Calculated properties

[LDA] hcp elemental lead(0001) surface, d_slab = 11.7 Å: WF = 4.12 eV [expt.: Pb (Fm-3m): work function = 4.25 eV]
[PBE] MnP-type PtGe (Pnma): mean atomic volume = 16.9 A^3/atom [expt.: volume = 16.08 Å³/atom (diffraction)]
[r2SCAN] NiPt3Si4(010) surface (P2_1/m), d_slab = 5.3 Å: WF = 4.76 eV
[PBEsol] wurtzite gallium mononitride (P6_3mc), neutral Ga vacancy (V_Ga), cell size N_atoms = 36: average nearest-neighbor outward relaxation at the defect site = 0.184 Å, largest atomic shift in the host crystal = 0.210 Å
[HSE06@PBE] elemental silicon (Si) (R-3m), neutral interstitial O (O_i), biaxially strained by -2% in the (111) plane, cell of 32 atoms: calculated largest gap near E_F = 1.076 eV, calculated HOMO-LUMO energy gap ΔE_HL = 1.076 eV [expt.: undoped Si (Fd-3m): band gap = 1.1 eV (bulk)]
[LDA] PdMnGe, (10-10) surface slab, ~10 Å thick: WF = 4.83 eV
[PBE] Zn3SSeTe (P3m1), (11-20) surface, 4.1 Å film: electron affinity χ = 3.25 eV
[HSEsol] PbSnSTe(11-20) surface (R3m), d_slab = 6.6 Å: calculated E_g^dir = 1.082 eV
[PBE+D3(BJ)] W4S7Se (P3m1), neutral S interstitial, 48-atom cell, from the pure elements: formation enthalpy = 1.78 eV
[PBEsol] CuPt-ordered In2PAs (R3m), (11-20) surface, 8.4 Å film: electron affinity χ = 4.01 eV
[r2SCAN] Ru2ThGe2(100) surface (I4/mmm), d_slab = 4.2 Å: E_surf = 1.75 J/m²
[optB88-vdW] beta-platinous iodide(010) surface, d_slab = 12.8 Å: valence band maximum below the vacuum level = 5.80 eV
[PBE] Zn5Ca (P6/mmm), Al substitutional on Zn (Al_Zn) (6-fold site), doped with 3.33% aluminum (remark: doubtful): D(E) averaged from about 0.4 eV below to about 0.4 eV above E_F = 0.320 states/eV per atom
[PBEsol] Zn3CdPt3Li (P-4m2), Ag substitutional on Li (Ag_Li), substitution level 1/4: D(E) averaged from about 0.4 eV below to about 0.4 eV above E_F = 0.336 states/eV per atom
[PBE] ZrVP (Pnma), neutral V vacancy, 24-atom cell: D(E) averaged from about 0.4 eV below to about 0.4 eV above E_F = 0.538 states/eV per atom
[PBE0] Mg3SSe2 (P-3m1): calculated largest gap near E_F = 3.511 eV, calculated HOMO-LUMO energy gap ΔE_HL = 3.511 eV
[EAM (force field)] FeCo3 (Pm-3m): isotropic shear modulus μ (Hill approximation) = 49.98 GPa, Hill-averaged Young's modulus = 135.8 GPa, elastic constant C11 = 184.0 GPa, elastic constant C12 = 148.9 GPa, elastic constant C44 = 97.30 GPa, ν_H = 0.359
[RPBE] barium aluminum niobate (Ba2AlNbO6) (Pmm2): calculated electronic band gap = 0.56 eV
[r2SCAN] AlInAsSb (R3m): D(E) averaged from about 0.4 eV below to about 0.4 eV above E_F = 0.032 states/eV per atom
[HSE03] Sn2SSe (P2_1/m), freestanding sheet, layer number N = 1: calculated E_g^dir = 1.484 eV
[PBEsol] SnCdBaH2 (P3m1), neutral Sn-on-Cd antisite (Sn_Cd), cell size N_atoms = 40: D(E) averaged from about 0.4 eV below to about 0.4 eV above E_F = 0.134 states/eV per atom
[PBE+D3(BJ)] Sb2Te3 (R-3m), sheet, 2 layers: cleavage energy E_cl = 0.48 J/m²
[r2SCAN] NiAs-type PtSn (P63/mmc), (11-20) surface, 8.2 Å film (remark: doubtful: it includes the strain energy of another functional's geometry): E_surf = 1.18 J/m²
[PBE] Fe2CoNi (P4/mmm): D(E) averaged from about 0.4 eV below to about 0.4 eV above E_F = 1.059 states/eV per atom, electron spin polarization in an energy window around E_F = -69.05 %, largest local magnetic moment (spin contribution) = 2.721 μB
[PBEsol] HfTi2N3 (P-3m1), Se substituting for N (next to 3 Hf and 3 Ti), 16.7% Se: D(E) averaged from about 0.4 eV below to about 0.4 eV above E_F = 0.430 states/eV per atom
[PBEsol] YGdN2(110) surface (P4/mmm), d_slab = 7.3 Å: E_surf = 1.08 J/m²
[r2SCAN] Zn5MgO6 (Cm), neutral O vacancy (V_O) (site 6 of 6), 36-atom supercell, elemental reference states: formation enthalpy = 4.62 eV
[revPBE] PbSi3Ge4 (P-4m2), neutral Ge vacancy (V_Ge) (next to 4 Si), 32-atom supercell, elemental reference states (remark: doubtful: it includes the strain energy of another functional's geometry): formation enthalpy = -0.38 eV
[r2SCAN] Ga5PAs4 (Cm), neutral Ga vacancy (V_Ga) (site 2 of 5), 30-atom supercell, elemental reference states (remark: doubtful): formation enthalpy = 3.60 eV
[MACE-MPA-0 (machine-learned potential)] HfMg4Ca (P-6m2): bulk modulus K = 39 GPa
[revPBE] rock-salt indium mononitride, neutral N vacancy (V_N), cell size N_atoms = 32 (remark: doubtful): D(E) averaged from about 0.4 eV below to about 0.4 eV above E_F = 0.092 states/eV per atom
[PBEsol] Ge3SiO8 (C2/m), neutral Si-on-Ge antisite (site 2 of 2), 36-atom cell: calculated largest gap near E_F = 2.264 eV, calculated HOMO-LUMO energy gap ΔE_HL = 2.264 eV